Q: What does PET-OMat-S+D3(BJ) (machine-learned potential) give for Na2LiTaS4 (P-42m) (-1% uniaxial strain along [100]) (remark: without LO-TO splitting)?
A: The ω_max(Γ) is 469 1/cm.

Task: estimate the BLYP result for SnNi₃N (Pm3̄m).
Answer: V/N 13 A^3/atom

Q: What does hybrid DFT (HSE06) give for BiAcRb₂S₄ (P2/m) (at a pressure of 2 GPa)?
A: The calculated Eg is 2.6 eV.

Task: estimate the DFT (r2SCAN) result for monoclinic HfO₂ (P2₁/c) (under +1.5% shear between [100] and [010]).
Answer: minimum optical phonon frequency ω_min at the Γ point (imaginary modes negative) 112.0 1/cm, average high-frequency dielectric constant 4.541 and direction-averaged n(0) 2.131
Experiment gives HfO2 (monoclinic, P21/c) a refractive index of 1.88 (film, at 630 nm, sputtered 120 min, 410 nm thick, spectrophotometry). Experiment gives unstrained HfO2 (phase not stated) an electronic permittivity of 4 (refractive index squared).

Task: estimate the r2SCAN+rVV10 result for Ga₂CaO₄ (Fd3̄m).
Answer: V/N 12 A^3/atom
When Ga2CaO4 (P21/c) is measured, the volume is 13.29 Å³/atom (diffraction).

Q: What does DFT (r2SCAN) give for InGaAlVAs4 (Pm) (+2.4% uniaxial strain along [100], other dimensions held)?
A: The net magnetization is 0.2 μB per atom.

Task: estimate the r2SCAN+D3(BJ)-ATM result for Zn₅Mg₃Ge₄ (P4̄3m).
Answer: E_form -0.1 eV atom⁻¹

Q: What does BLYP give for GaPd₂Y (Fm3̄m)?
A: The D(E) averaged from about 0.2 eV below to about 0.2 eV above EF is 0.542 states/eV per atom and the mean Fermi velocity ⟨vF⟩ is 6.440 10⁵ m/s.